Computed values

TiHfCN in P4/mmm (under -1% of biaxial strain in the (001) plane (on the ordered crystal's own axes)) was studied in GGA-PBEsol, where its a-axis lattice constant equals 3.076 Å and its lattice parameter c equals 4.472 Å.
Sn substituting for Ga in GaAlAs2 in Pmn21 (1 in 8) was studied in GGA-PBE, where its a-axis lattice constant equals 4.100 Å, its unit-cell parameter b equals 8.199 Å, its lattice parameter c equals 5.792 Å, its ⟨dNN⟩ (dopant site, 4-fold coordination) equals 2.684 Å and its relative change in volume per atom equals 2.340 %.
Within r²SCAN, Mg substituting for Ti in TiCrB4 in P6/mmm (1 in 4) is found to have an a-axis lattice constant of 3.016 Å, a lattice parameter c of 6.297 Å, a ⟨dNN⟩ (dopant site, 12-fold coordination) of 2.396 Å and a relative change in volume per atom of 0.830 %.
Oxygen replacing nitrogen (O(N)) (next to 4 Al) in tetragonal ordered Ga0.5Al0.5N in P-4m2, no. 115 (dopant: O, 6.25%) was studied in GGA-PBEsol, where its a-axis lattice constant equals 3.153 Å, its lattice parameter c equals 8.850 Å, its ⟨dNN⟩ (dopant site, 4-fold coordination) equals 1.966 Å and its relative change in volume per atom equals 0.728 %.
monoclinic Co2AlBi intermetallic in P21, no. 4 was studied in GGA-PBE, where its a-axis lattice constant equals 4.902 Å, its unit-cell parameter b equals 4.964 Å, its lattice parameter c equals 4.987 Å, its ρ_calc equals 9.684 g/cc, its ⟨dNN⟩ equals 2.482 Å and its ∠(a, c) of the conventional cell equals 90.85 deg.
Within GGA-PBE, Al5P2As3 in R3m is found to have an a-axis lattice constant of 3.987 Å, a lattice parameter c of 48.84 Å, a ρ_calc of 3.124 g/cc, a ⟨dNN⟩ of 2.425 Å and a min. internuclear distance of 2.387 Å.
A 2D form of ordered BiBr0.5I2.5 was studied in GGA-PBEsol, where its a-axis lattice constant equals 7.590 Å, its unit-cell parameter b equals 12.92 Å, its ⟨dNN⟩ equals 2.996 Å, its out-of-plane distance between the outermost atoms equals 3.661 Å and its mean separation ⟨d⟩ between iodine and its 2 closest neighbors equals 3.070 Å.
Within GGA-PBEsol, CaF2 in Pnma is found to have an a-axis lattice constant of 5.908 Å, a unit-cell parameter b of 3.564 Å, a lattice parameter c of 6.959 Å, a ρ_calc of 3.538 g/cc, a ⟨dNN⟩ of 2.303 Å and a min. internuclear distance of 2.287 Å. In the lab, it shows a = 6.018, b = 3.614, c = 7.023 Å (single crystal, single-crystal X-ray diffraction, on the paper's own axes). In the lab, CaF2 (Fm-3m) shows a density of 3.179 g/cm³ (single crystal, 298 K).
Within GGA-PBE, TaNbAsP in Imm2 is found to have an a-axis lattice constant of 3.391 Å, a unit-cell parameter b of 3.415 Å, a lattice parameter c of 11.61 Å, a ρ_calc of 9.381 g/cc, a ⟨dNN⟩ of 2.564 Å and a min. internuclear distance of 2.535 Å.
I substituting for S in Ga4TeSSe2 in P3m1 (1 in 4) was studied in PBE+D3(BJ), where its a-axis lattice constant equals 3.867 Å, its lattice parameter c equals 15.94 Å, its ⟨dNN⟩ (dopant site, 3-fold coordination) equals 2.810 Å and its relative change in volume per atom equals 3.274 %.
Within GGA-PBE, niobium replacing tungsten (Nb(W)) in triclinic hafnium tungsten oxide HfWO4 in P-1, no. 2 (dopant: Nb, 25%) is found to have an a-axis lattice constant of 5.045 Å, a unit-cell parameter b of 5.134 Å, a lattice parameter c of 5.354 Å, a ⟨dNN⟩ (dopant site, 7-fold coordination) of 2.115 Å and a relative change in volume per atom of 0.499 %.
Within GGA-PBE, bcc Fe is found to have an a-axis lattice constant of 2.830 Å. Experiment gives Fe (Im-3m) a = 2.86 Å (α, bcc, 293 K).
Fluorine replacing oxygen (F(O)) (site 2 of 2) in rhombohedral TiMg2GeO6 in R3, no. 146 (1 out of 24) was studied in GGA-PBE, where its a-axis lattice constant equals 5.097 Å, its lattice parameter c equals 13.94 Å, its ⟨dNN⟩ (dopant site, 4-fold coordination) equals 2.171 Å and its relative change in volume per atom equals 1.049 %.
Tin replacing indium (Sn(In)) in rhombohedral AlInPAs in R3m, no. 160 (1 out of 7) was studied in GGA-PBEsol, where its a-axis lattice constant equals 4.078 Å, its lattice parameter c equals 20.14 Å, its ⟨dNN⟩ (dopant site, 4-fold coordination) equals 2.585 Å and its relative change in volume per atom equals 0.462 %.
Within GGA-PBE, copper replacing germanium (Cu(Ge)) (site 5 of 5) in monoclinic ordered NiGe0.625Si0.375 in Pm, no. 6 (1 out of 10) is found to have an a-axis lattice constant of 5.387 Å, a unit-cell parameter b of 3.323 Å, a lattice parameter c of 11.68 Å, a ⟨dNN⟩ (dopant site, 6-fold coordination) of 2.490 Å and a relative change in volume per atom of -0.676 %.
WCo3 in Pm-3m was studied in GGA-PBE, where its a-axis lattice constant equals 3.592 Å.